First-principles data

HSE06 gives Ga2O8Si2Sr (C2/c, No. 15) a calculated VBM–CBM gap of 5.9 eV.
As measured, RhSbAs (P21/c) has a band gap of 0.4 eV (ceramic, 300 to 500 K, approximate thermal gap, sintered sample, resistivity vs temperature). HSE06 predicts that RhSbAs (P21/c) has a calculated smallest direct band-gap energy E_g,dir of 0.74 eV and a calculated band gap in the presence of spin-orbit coupling of 0.59 eV.
r²SCAN gives CaY3 (P63/mmc, No. 194) an enthalpy of formation of 0.1 eV atom⁻¹.
r²SCAN gives Ga2Ni6Y3(110) surface (Im-3m, No. 229) (NM calculation) a surface energy σ of 1.5 J m-2.
r2SCAN+rVV10 gives S4Y2Zn (Pnma, No. 62) a B_0 of 72 GPa.
r2SCAN+rVV10 gives BaC2O2N4·3H2O (Pnma, No. 62) an atomic volume of 11 Å³/atom.
r²SCAN gives Co4Mn(121) surface (I4/m, No. 87) (remark: on (121), O next to Co and Mn, H to Co) a r2SCAN H2O* dissociation barrier of 0.75 eV, a r²SCAN barrier height E_b for dissociative chemisorption of gaseous H2O of 0.08 eV, a DFT-r2SCAN energy of side-by-side H2O dissociation products of -1.43 eV and a TS energy for H2O bond scission calculated with the r2SCAN meta-GGA of 0.082 eV.
r²SCAN predicts that MnP4(010) surface (Cc, No. 9) (NM calculation) has an ionization potential (IP) of 5.1 eV.
r2SCAN+U gives a neutral missing oxygen atom in ilmenite-type MnNiO3 a M_tot(with vacancy) − M_tot(pristine) of 2 Bohr magnetons.
r²SCAN gives La2URu2 (C2/c) a rigidity modulus of 22 GPa and a Young's modulus of elasticity of 59 GPa.
r2SCAN+rVV10 predicts that AsSe2 (C2) has a rigidity modulus of 9 GPa and a Young's modulus of elasticity of 22 GPa.
r2SCAN+rVV10 predicts that ZnRhB4C16N16 (C2/m) (remark: the magnetic order is undecided) has a largest local moment of 0.65 Bohr magnetons, a μ_0M of 0.02 T and an energy advantage of parallel spin alignment over the best alternative arrangement of 0.0 meV per magnetic atom.
r²SCAN gives N4Ta2Y (Cmcm, No. 63) a density ρ of 10.30 g cm⁻³, an E_hull (compound itself excluded from the hull) of -85 meV per atom, an atomisation energy per atom of 7.14 eV atom⁻¹ and a density of states at the Fermi energy of 0.16 per eV per atom.
r2SCAN+rVV10, against HSE06's band edges gives a nitrogen substitutional on oxygen in brownmillerite In2O5Sr2 (Ima2, No. 46) a deepest defect energy level (above the VBM or below the CBM, whichever is closer) of 0.99 eV, a donor level below the CBM of 1.90 eV, a defect acceptor level above the valence band edge of 1.33 eV, a classical barrier for nonradiative carrier capture of 0.07 eV and an acceptor PL peak energy of 0.50 eV.
HSE06 gives In2GeS4 (C2/m) a valence-band N_v*K* at the HSE06 level of 4.9, a HSE06 hole effective mass along the lightest direction of 0.29 m0, a maximum effective mass of holes over all directions with the HSE06 hybrid functional of 2.63 m0, a minimum same-k energy spacing between the topmost valence band and the next near the valence band maximum in HSE06 of 1.17 eV, an assured hole Fermi surface complexity factor (HSE06) of 1.9 and an assured valence-band density of states effective mass at the HSE06 level of 0.73 m0.
r²SCAN gives AlCo4Fe3(321) surface (Im-3m, No. 229) a surface energy σ of 2.9 J m-2.
r2SCAN+rVV10 predicts that SrZrSi2O7 (P21/c) has a rigidity modulus of 54 GPa and a Young's modulus of elasticity of 138 GPa.
r²SCAN predicts that orthorhombic GaLiS2 has an enthalpy of formation of -1.2 eV atom⁻¹.
In experiments on BaTi2O5 (C2), the band gap is 3.4 eV (single crystal, optical absorption edge). HSE06 gives BaTi2O5 (C2) a calculated VBM–CBM gap of 3.7 eV.
optB86b-vdW predicts that BO36Pt17 (P-3m1, No. 164) has an enthalpy of formation of -0.6 eV atom⁻¹.
optB86b-vdW gives AlBaZn (Cmcm, No. 63) an atomic volume of 30 Å³/atom.
r²SCAN gives ThPd2Ge2 (I4/mmm) a density ρ of 10.35 g cm⁻³, an E_hull (compound itself excluded from the hull) of -50 meV per atom, an atomisation energy per atom of 5.21 eV atom⁻¹ and a density of states at the Fermi energy of 0.42 per eV per atom.
r²SCAN gives IrPSe(110) surface (P213, No. 198) a surface energy σ of 1.8 J m-2.
r²SCAN gives SbTbTe (Pnma, No. 62) a rigidity modulus of 37 GPa and a Young's modulus of elasticity of 93 GPa.